Simulation summary

Crystal; Space group; Case; Functional; Remark; Result; measured
MoSeTe; P-6m2; Cl replacing Se (ClSe), sublattice concentration 1/8; LDA; -; "calculated widest gap near the Fermi level 0.441 eV; calculated gap between filled and empty levels 0.000 eV"; -
ZrWCS; P-6m2; O replacing S (OS) (next to 6 Zr), sublattice concentration 1/8; PBE; doubtful: it includes the strain energy of another functional's geometry; substitution energy -1.23 eV; -
Na3VO4; I-42m; Mo substituting for V, under +2.4% of biaxial strain in the (001) plane, 1 in 4; PBEsol; doubtful; largest spin moment on one atom 0.301 μB; -
KZnF3 fluoroperovskite; -; Ag replacing Zn (AgZn), sublattice concentration 1/8; vdW-DF-cx; -; "net spin moment of the cell 0.997 μB; largest spin moment on one atom 0.473 μB"; -
NbN; -; film, in (10-10) orientation,, film thickness ~10 Å; HSE06; doubtful: this k-mesh is coarse for a metal; work function 3.55 eV; -
YSc2Al3N6; Cm; -; r2SCAN+rVV10; doubtful: the cell and its end members may not have kept one structure; energy of mixing from YSc5N6 and YAl5N6 in the C2/m structure 104.5 meV/atom; -
GeSiS4; I-4; -; PBEsol; -; volume 22.6 Å³ per atom; -
wurtzite CdTe; P63mc; (10-10) surface, 15.9 Å film; PET-OMat-S+D3(BJ) (machine-learned potential); -; surface energy 0.33 J/m²; -
Bi2Se3; -; Sb replacing Se (SbSe) (3-fold site) in a sheet, with 8.33% antimony; HSE06; doubtful; work function 5.78 eV; -
face-centered cubic Li; -; -; PBEsol; -; volume 20.0 Å³ per atom; volume = 21.35 Å³/atom (diffraction)
ZnSnO3; R3c; -; PBE; -; "lattice constant a 5.350 Å; lattice constant c 14.22 Å"; a = 5.262, c = 14.003 Å (powder)
Al4As2SbP; R3m; neutral As-on-Al antisite defect (AsAl) (next to 1 As and 3 Sb), 32-atom supercell, elemental reference states; LDA; -; defect formation energy 1.45 eV; -